hafnium tin molybdenum sulfide (HfSnMoS6), ultrathin sheet
functional: HSE06
remark: doubtful: the step to a band edge, which was taken from another method's bands, may not hold here
theoretical band-gap energy: 0.47 eV

TiSTe, sheet, +3% biaxial strain in its plane
functional: r2SCAN
remark: doubtful: the gap is so narrow that the bands may be crossed or inverted
theoretical band-gap energy: 0.14 eV

Ga3PAsSb (Imm2), +0.5% biaxial strain in the (001) plane
functional: HSE06@PBE
theoretical band-gap energy: 0.98 eV

magnesium zinc tungsten nitride (Mg3Zn3W2N8) (#6), biaxially strained by +3% in the (001) plane, cell otherwise fixed
functional: HSE06@PBE
theoretical band-gap energy: 3.93 eV

LiNiSeTe (R3m), at 12 GPa
functional: AM05
theoretical band-gap energy: 0.00 eV

GeSn2N4 (#11), uniaxially strained by +1.5% along [001]
functional: PBEsol
theoretical band-gap energy: 0.49 eV

MnS (R-3m), -1.6% biaxial strain in the (0001) plane
functional: PBE
theoretical band-gap energy: 0.30 eV

PbGeSi14 (P-42m)
functional: HSE06
theoretical band-gap energy: 0.54 eV

GaAl2Sb3 (P3m1)
functional: GW (G₀W₀@PBE)
theoretical band-gap energy: 0.81 eV

BN (Fmm2)
functional: rVV10
theoretical band-gap energy: 3.38 eV
measured: BN (hexagonal (h-BN), P63/mmc): band gap 5.8 eV (reflection)

strontium aluminum zirconium oxide (SrAl2ZrO6) (#155), under 8 GPa
functional: HSE06@PBE
theoretical band-gap energy: 5.61 eV

MnCoSn2 (P2/m)
functional: PBE
theoretical band-gap energy: 0.00 eV

NaAgBrI (#160)
functional: PBE+D3(BJ)
theoretical band-gap energy: 2.16 eV

TiMo2ReS8 (P-6m2), +4.5% shear strain between [11-20] and [1-100]
functional: SCAN
theoretical band-gap energy: 0.00 eV

WMoS2Se2 (#8), under biaxial strain of +1.5% in the (100) plane
functional: r²SCAN+rVV10
theoretical band-gap energy: 0.81 eV
measured: WMoS2Se2 (alloy, P63/mmc): optical gap 1.74 eV (nanostructure, UV-Vis absorbance)

lead bismuth telluride (PbBi2Te4), ultrathin sheet
functional: LDA (VWN)+SOC
theoretical band-gap energy: 0.40 eV

zinc-blende AlP (F-43m), +2% biaxial strain in the (111) plane
functional: GW (G₀W₀@PBE)
theoretical band-gap energy: 2.19 eV
measured: unstrained AlP (zincblende, F-43m): band gap 2.43 eV (300 K, indirect)

Y2Bi2Se3Te3 (Cm), -4.5% biaxial strain in the (100) plane, other dimensions held
functional: PBE0@PBE
theoretical band-gap energy: 1.87 eV

C5Si (#156), under biaxial strain of +1.5% in the (0001) plane
functional: PBE
theoretical band-gap energy: 1.47 eV

calcium lanthanum silicide (Ca3LaSi8) (#115), in the unit cell of Ca3LaGe8
functional: PBE
theoretical band-gap energy: 0.00 eV

InAl2As2Sb (#44), -3% [001] uniaxial strain, lateral dimensions fixed
functional: r²SCAN+D3(BJ)
theoretical band-gap energy: 1.04 eV

iron (#139), under biaxial strain of -3.6% in the (110) plane
functional: AM05
theoretical band-gap energy: 0.00 eV
measured: unstrained Fe (Im-3m): band gap 0 eV (a metal, no gap)

hafnium silicate (#46), uniaxially strained by -0.5% along [100]
functional: HSE06@PBE
theoretical band-gap energy: 6.09 eV
measured: unstrained HfSiO4 (amorphous): band gap 6.0 eV

YScH6O6 (P-6)
functional: LAK
theoretical band-gap energy: 4.42 eV

Ba2SI2 (Ibam)
functional: HSE06@PBE
theoretical band-gap energy: 3.69 eV

Zn2SSe (#156), under biaxial strain of -4.5% in the (0001) plane
functional: PBE+D3
theoretical band-gap energy: 1.26 eV

PZT 50/50 (#99), -3% [001] uniaxial strain, lateral dimensions fixed
functional: HSE03
theoretical band-gap energy: 3.49 eV

palladium nickel telluride (PdNiTe4) (#10), under biaxial strain of +3% in the (001) plane
functional: LDA
theoretical band-gap energy: 0.00 eV

In3PAs2 (#156), uniaxially strained by +2% along [0001]
functional: LDA
theoretical band-gap energy: 0.00 eV
measured: unstrained In3PAs2 (alloy, F-43m): band gap 0.7 eV (0 K, transmission edge and photoluminescence)

Ge2N2O (#139), under 4.5 GPa
functional: MS2
theoretical band-gap energy: 0.00 eV

gallium nitride, in the unit cell of NbN
functional: PBE
theoretical band-gap energy: 0.55 eV
measured: unstrained GaN (wurtzite, P63mc): band gap 3.4 eV (at Γ)

alpha-zirconium (#194), uniaxially strained by -1% along [11-20]
functional: AM05
theoretical band-gap energy: 0.00 eV
measured: unstrained Zr (P63/mmc): band gap 0 eV (a metal, no gap)